Calculated properties

- tetragonal TaCrN2 in P4/mmm: HSE highest spin magnetic moment among all atomic sites 2.939 Bohr magnetons
- orthorhombic chromium sulfide bromide in Pmmn: GGA-PBEsol highest spin magnetic moment among all atomic sites 2.741 Bohr magnetons; vs measured: ordered moment 3.09 μB (for Cr, at 1.8 K, by neutron diffraction, on a powder)
- NiWO4 in Cmmm, spins alternating (001) planes: LDA highest spin magnetic moment among all atomic sites 1.034 Bohr magnetons; vs measured: NiWO4 (P2/c): ordered moment 2.25 μB (single crystal, for Ni, single-crystal neutron diffraction)
- trigonal ZnMnSeS in P3m1, +1.6% biaxial strain parallel to (0001), zero out-of-plane strain: GGA-PBE highest spin magnetic moment among all atomic sites 4.273 Bohr magnetons, strain energy Es 4.129 meV atom⁻¹, average in-plane stress (tensile positive) 1.981 GPa
- cubic LiSrTiH6 in F-43m, -3% [111] uniaxial strain: HSE (remark: doubtful: the cells may be in different spin or electronic states, so their differences needn't come from the stated change) highest spin magnetic moment among all atomic sites 0.849 Bohr magnetons
- V6Pt7Ga8Al8 in Fm-3m: GGA-PBE highest spin magnetic moment among all atomic sites 1.360 Bohr magnetons
- cubic YTi4Cu3O12 in Im-3, +1.6% [111] uniaxial strain: HSE highest spin magnetic moment among all atomic sites 0.547 Bohr magnetons
- Ba2FeSnO6 in Fm-3m: GGA-PBEsol highest spin magnetic moment among all atomic sites 3.166 Bohr magnetons, energy difference ΔE with respect to the P4/mmm phase 22.28 meV atom⁻¹
- orthorhombic Li2CoCl4 in Cmmm, biaxially strained by -1.5% in the (001) plane: GGA-PBE highest spin magnetic moment among all atomic sites 2.514 Bohr magnetons, strain energy Es 1.698 meV atom⁻¹, average in-plane stress (tensile positive) -0.820 GPa; vs measured: Li2CoCl4 (Cmmm): ordered moment 2.19 μB (for Co, in a crystal that orders only below 7 K, at 3.5 K, by neutron diffraction, on a powder)
- cubic MnFePt6 in Fm-3m: GGA-PBE highest spin magnetic moment among all atomic sites 3.773 Bohr magnetons, νH 0.332, longitudinal sound speed in the polycrystalline material 4.340 km/s, S-wave velocity of the polycrystalline material 2.177 km/s, elastic-constant Debye temperature TD 294.5 K
- rhombohedral Ba3IrMn2O9 in R3m, -4.5% biaxial strain parallel to (0001), zero out-of-plane strain: RPBE highest spin magnetic moment among all atomic sites 2.438 Bohr magnetons
- SrTi2Cr2O9 in Pmmn: r²SCAN highest spin magnetic moment among all atomic sites 2.060 Bohr magnetons
- rhombohedral Fe6TeSe5 in R3, at 2 GPa: LDA highest spin magnetic moment among all atomic sites 2.846 Bohr magnetons
- Hf3VO8 in Amm2: GGA-PBE highest spin magnetic moment among all atomic sites 1.031 Bohr magnetons
- rhombohedral Eu2Ru6Co9Ga2 in R-3m: PBE+U highest spin magnetic moment among all atomic sites 6.700 Bohr magnetons
- orthorhombic GeTi2VO8 in Cmm2: revPBE highest spin magnetic moment among all atomic sites 0.884 Bohr magnetons
- monoclinic manganese phosphorus trisulfide in C2/m, biaxially strained by +0.8% in the (001) plane: GGA-PBE highest spin magnetic moment among all atomic sites 4.098 Bohr magnetons; vs measured: unstrained MnPS3 (C2/m): ordered moment 4.43 μB (for Mn, by neutron diffraction)
- Hg2TiMnO6 in P4/mmm: GGA-PBE highest spin magnetic moment among all atomic sites 2.590 Bohr magnetons
- Ti5CoSb2 in I4/mcm: GGA-PBE highest spin magnetic moment among all atomic sites 0.000 Bohr magnetons
- tetragonal Pb2CoZnSe4 in P4/mmm: GGA-PBEsol (remark: doubtful) highest spin magnetic moment among all atomic sites 1.273 Bohr magnetons
- VTiNbO6 in Cm, +3% biaxial strain in the (001) plane, other dimensions held: GGA-PBE highest spin magnetic moment among all atomic sites 1.697 Bohr magnetons, strain energy Es 23.28 meV atom⁻¹, average in-plane stress (tensile positive) 10.31 GPa
- cubic BaSrFeBiO6 in F-43m: HSE (remark: not the ground state) highest spin magnetic moment among all atomic sites 3.131 Bohr magnetons
- NaTi6Mn2O13 in R-3: PBE+U highest spin magnetic moment among all atomic sites 4.560 Bohr magnetons
- monoclinic Ag2MnV2F14 in C2/m: PBE+U highest spin magnetic moment among all atomic sites 4.620 Bohr magnetons
- tetragonal Sr2TiMnO6 in P4/mmm, [100] axis strained by +2%, remaining dimensions unchanged: GGA-PBEsol (remark: not the ground state) highest spin magnetic moment among all atomic sites 2.736 Bohr magnetons, strain energy Es 4.486 meV atom⁻¹, uniaxial stress σ (positive in tension) 5.941 GPa
- tetragonal Sr2HfMnO6 in P4/mmm: RPBE (remark: not the ground state) highest spin magnetic moment among all atomic sites 2.736 Bohr magnetons
- orthorhombic LiCuCoF6 in Cmm2: r²SCAN highest spin magnetic moment among all atomic sites 3.200 Bohr magnetons
- Ba2CoB6O12 in R-3: rev-vdW-DF2 highest spin magnetic moment among all atomic sites 2.606 Bohr magnetons
- monoclinic Li2Cr3NbO8 in Cc: PBE+U highest spin magnetic moment among all atomic sites 2.920 Bohr magnetons
- trigonal Ba7V6Al7 in P-3m1: GGA-PBE highest spin magnetic moment among all atomic sites 0.000 Bohr magnetons
- cubic perovskite potassium nickel trifluoride in Pm-3m, biaxially strained by -0.75% in the (001) plane: PBEsol+U (remark: not the ground state) highest spin magnetic moment among all atomic sites 1.797 Bohr magnetons, strain energy Es 0.816 meV atom⁻¹, average in-plane stress (tensile positive) -1.384 GPa; vs measured: unstrained KNiF3 (perovskite, Pm-3m): ordered moment 1.9 μB (for Ni, neutron diffraction)
- tetragonal GdIr9Ge2 in I41/amd: PBE+U highest spin magnetic moment among all atomic sites 6.880 Bohr magnetons